Calculated properties

DFT-r2SCAN predicts that CdN$_{2}$Ti (I4$_{1}$/amd) has a volume of 11.5 Å³/atom.
PBEsol+D3(BJ) predicts that SnCl2F (I4/mmm) (at 6 GPa) (remark: doubtful: the cell isn't fully relaxed) has a volume of 25.9 Å³/atom.
rVV10 predicts that C4H6N2Te2Ge (Pmmn) (at 2 GPa) (remark: doubtful: the cell isn't fully relaxed) has a volume of 13.9 Å³/atom.
LAK gives BBa$_{2}$BrO$_{3}$ (P321) a volume of 25.1 Å³/atom.
DFT-r2SCAN gives In$_{3}$Pd$_{4}$Sn$_{3}$ (P-1) a volume of 20.5 Å³/atom.
optPBE-vdW predicts that Ga$_{3}$InSe$_{8}$Tl$_{4}$ (P3m1) (under biaxial strain of -0.5% in the (0001) plane) has a volume of 30.0 Å³/atom.
MACE-MPA-0 (machine-learned potential) predicts that dimanganese boride (I4/mcm) has a volume of 8.9 Å³/atom. When it is measured, the volume is 9.29 Å³/atom (diffraction).
MACE-MPA-0+D3(BJ) (machine-learned potential) predicts that arsenic monoselenide (P2$_{1}$/c) (ε_[010] = -1%, uniaxial) has a volume of 27.0 Å³/atom. When unstrained AsSe (P21/c) is measured, the volume is 26.63 Å³/atom (diffraction).
PET-OMat-S (machine-learned potential) gives BeCaO2 (I-42d) a volume of 10.4 Å³/atom.
DFT-r2SCAN gives Tb2O2Te (I4/mmm) a volume of 19.4 Å³/atom. Experimentally, Tb2O2Te (I4/mmm) has a volume of 19.32 Å³/atom (diffraction).
r2SCAN+D3(BJ) gives C4H4N8O2 (P21/c) (at 1.5 GPa) a volume of 9.1 Å³/atom. In experiments on C4H4N8O2 (P21/c) at ambient pressure, the volume is 10.03 Å³/atom (153 K, diffraction).
SevenNet-0 (machine-learned potential) predicts that BCaCo$_{3}$Cu (P6/mmm) has a volume of 12.8 Å³/atom.